Q: What does vdW-DF3-opt2 give for orthorhombic nickel ditelluride (NiTe2) (#63)?
A: The theoretical E_gap is 0.00 eV.
As measured, NiTe2 (P-3m1) has a band gap of 0 eV (a metal, no gap).

Task: estimate the HISS result for tetragonal DyCuPb (#131).
Answer: theoretical E_gap 0.00 eV

Q: What does HSE03+SOC give for orthorhombic PdO2F (#20)?
A: The theoretical E_gap is 0.00 eV.

Task: estimate the HSEsol result for Hg3Sn3S2Te4 (P4mm).
Answer: theoretical E_gap 0.00 eV

Task: estimate the HSE result for ScCoBC (Pmc21).
Answer: theoretical E_gap 0.00 eV

Q: What does DFT-LDA give for 4H-gallium selenide (-1.2% uniaxial deformation along [1-100])?
A: The theoretical E_gap is 0.91 eV.
Measurements on GaSe (P63mc) find a band gap of 3.5 eV (film, 1 layer, 77 K, scanning tunnelling spectroscopy).

Q: What does M08-SO give for tetragonal Mg2CdZnTe4 (#121) (+1% equibiaxial strain in (001))?
A: The theoretical E_gap is 3.53 eV.

Task: estimate the r²SCAN result for Fe6InGe (P4/mmm) (+4.5% shear strain between [110] and [001]).
Answer: theoretical E_gap 0.00 eV

Task: estimate the DFT-LDA result for monoclinic RbInP (#12).
Answer: theoretical E_gap 0.44 eV

Task: estimate the r²SCAN result for orthorhombic NbCu3Al (#63) (-1.5% uniaxial deformation along [001]).
Answer: theoretical E_gap 0.00 eV

Task: estimate the HSE result for hexagonal ordered Sn0.5Ge0.25Si0.25 (#187).
Answer: theoretical E_gap 0.43 eV

Task: estimate the r2SCAN+D3(BJ) result for tetragonal NbSiSe (#129).
Answer: theoretical E_gap 0.00 eV